γ-trilithium vanadate by PET-OMat-S+D3(BJ) (machine-learned potential) -> atomic volume 10.7 Å3/atom [measured: Li3VO4 (Pmn21): volume = 10.65 Å³/atom (diffraction)]
Si7C (P-43m, #215) by Tersoff (force field) -> atomic volume 17.0 Å3/atom